Within r²SCAN+rVV10, δ′-Ti2N is found to have a computed E_gap of 0.0 eV. Within revPBE, TiTaNbN3 (C2) is found to have a computed E_gap of 0.0 eV. Within PBE+D4, CdMgS2 (P3m1, #156) (+3% uniaxial deformation along [11-20]) is found to have a computed E_gap of 1.9 eV. Within HSE06, MgPbSe2 (R-3m, #166) is found to have a computed E_gap of 1.2 eV. Within HSEsol, cubic GeTe is found to have a computed E_gap of 0.6 eV. Experiment gives GeTe (R3m) an optical gap of 0.8 eV (crystalline, approximate absorption edge, probably Burstein-shifted above the true gap). ZnCaO2 (P3m1, #156) (biaxial ε∥ = -1.5%, (11-20) plane) was studied in HSE06, where its computed E_gap equals 3.3 eV. Within PBEsol, IrFe (R-3m, #166) (biaxial ε∥ = -1.5%, (0001) plane) is found to have a computed E_gap of 0.0 eV. NiCo3Fe4 (P4/mmm, #123) was studied in RPBE, where its computed E_gap equals 0.0 eV. NbTaLi2O6 (C2, #5) (biaxial ε∥ = -1.5%, (001) plane) was studied in r2SCAN, where its computed E_gap equals 4.2 eV. BiSbSeTe2 (C2/m) (-1.5% biaxial strain in the (100) plane) was studied in HSE06, where its computed E_gap equals 0.3 eV. TaSi4C3Ge2 (R3m) was studied in GFN1-xTB (tight binding), where its computed E_gap equals 0.0 eV. cubic Ba2BiTaO6 (Fm-3m) (+1% uniaxial strain along [001]) was studied in HSE06@PBE, where its computed E_gap equals 3.9 eV. In the lab, Ba2BiTaO6 (R-3) shows a band gap of 3.2 eV (film, 40 nm, optical absorption). Within HSE06+D3(BJ), Ge3SiO8 (Cmmm, #65) is found to have a computed E_gap of 4.4 eV. Within GW (G0W0@PBE), AlInSbAs (Pmm2, #25) is found to have a computed E_gap of 0.6 eV. PbBaZr2O6 (P4/mmm) was studied in HSE06@PBE, where its computed E_gap equals 4.6 eV. MoNb3S8 (Pmm2, #25) (+1% uniaxial deformation along [001]) was studied in vdW-DF-C09, where its computed E_gap equals 0.0 eV.